DFT results

formula & space group & system & method & remark & result & expt. \\
\hline
tetragonal bismuth dioxide & I4$_{1}$/amd & - & r²SCAN+D4 & - & average volume per atom 16 A^3/atom & BiO2 (P21/m): volume = 23.80 Å³/atom (298 K, diffraction) \\
monoclinic cesium sodium iron sulfide (Cs$_{2}$NaFe$_{2}$S$_{4}$) & C2 & - & r²SCAN & - & net magnetic moment μ 0.0 μB per atom & - \\
tetragonal sodium silver chloride (Na$_{5}$Ag$_{2}$Cl$_{7}$) & I4/mmm & - & an optimally tuned hybrid (PBE-based, with a spin-orbit correction) & - & computed E$_{g}$^dir − E$_{g}$ (optimally tuned hybrid) 1.64 eV & - \\
orthorhombic cesium manganese sulfide (Cs$_{2}$Mn$_{3}$S$_{4}$) & Ibam & - & PBE & - & maximum atomic magnetic moment μ$_{max}$ 3.81 μ_B; magnetization 0.00 T; energy change from FM to the most stable non-FM ordering -455 meV per magnetic atom & - \\
NH3Br & Cm & - & rev-vdW-DF2 & - & average volume per atom 18 A^3/atom & - \\
orthorhombic intermetallic SrNiIr & Imma & - & r²SCAN & - & average volume per atom 18 A^3/atom & - \\
orthorhombic intermetallic U$_{2}$ReOs$_{2}$ & Cmcm & - & r²SCAN & - & average volume per atom 17 A^3/atom & - \\
monoclinic iron(II) molybdate & P2/c & - & r²SCAN+U & - & density 4.77 g/cm^3; formation energy with respect to competing phases 67 meV atom⁻¹ & FeMoO4 (β (MnMoO4 type, monoclinic), C2/m): density = 4.368 g/cm³ (X-ray density) \\
orthorhombic intermetallic NaPdTl & Fmmm & - & r²SCAN & - & net magnetic moment μ 0.0 μB per atom & - \\
TlFe(SO4)2 & R-3 & - & r²SCAN & - & maximum atomic magnetic moment μ$_{max}$ 3.99 μ_B; magnetization 0.00 T; energy change from FM to the most stable non-FM ordering -8 meV per magnetic atom & - \\
orthorhombic C1 Se1 Ti1 V1 & Pnma & - & PBE & - & density 6.11 g/cm^3; formation energy with respect to competing phases 72 meV atom⁻¹; atomization energy per atom 6.11 eV atom⁻¹; density of states at the Fermi level 0.41 per eV per atom & - \\
Hf5Zr4B2C8 & R-3m & - & r²SCAN & - & E$_{f}$ -1.0 eV atom⁻¹ & - \\
cubic intermetallic V$_{2}$WOs & Fm$\bar{3}$m & - & r²SCAN & - & net magnetic moment μ 0.0 μB per atom & - \\
monoclinic Ar1 F4 Ni1 & P2$_{1}$/c & - & r²SCAN+rVV10 & - & density 3.17 g/cm^3; formation energy with respect to competing phases 49 meV atom⁻¹; atomization energy per atom 2.72 eV atom⁻¹; density of states at the Fermi level 0.38 per eV per atom & - \\
monoclinic Cr1 F2 O1 & Cc & - & r²SCAN+U & - & density 4.05 g/cm^3; formation energy with respect to competing phases 107 meV atom⁻¹ & - \\
tetragonal lithium aluminum selenide & I$\bar{4}$2d & - & r²SCAN & - & electronic contribution to the dielectric constant from r2SCAN 4.58 & - \\
rhombohedral zinc gallium chromium selenide (Zn$_{2}$GaCr$_{3}$Se$_{8}$) & R$\bar{3}$m & - & r²SCAN & - & net magnetic moment μ 0.0 μB per atom & - \\
trigonal thulium oxyselenide & P$\bar{3}$m1 & - & r²SCAN & 4f moments left out & net magnetic moment μ 0.0 μB per atom & - \\
hexagonal barium beryllium oxide (BaBe$_{3}$O$_{4}$) & P6$_{3}$22 & - & r²SCAN & - & E$_{f}$ -2.9 eV atom⁻¹ & - \\
tetragonal O1 Rb2 S2 V2 & I4/mmm & - & r²SCAN & - & net magnetic moment μ 0.0 μB per atom & - \\
tetragonal copper manganese sulfide (CuMnS$_{2}$) & I$\bar{4}$2d & - & PBE & - & average volume per atom 19 A^3/atom & - \\
tetragonal F1 K1 O2 Tc1 & P4/mmm & - & r²SCAN & - & computed energy band gap 0.0 eV & - \\
orthorhombic B1 N1 Ta3 & Pnma & no spin & r²SCAN+rVV10 & - & density 15.17 g/cm^3; atomization energy per atom 8.20 eV atom⁻¹; density of states at the Fermi level 0.355 per eV per atom & - \\
monoclinic As4 H6 N2 S4 & C2 & - & r²SCAN+rVV10 & - & E$_{f}$ -0.2 eV atom⁻¹ & - \\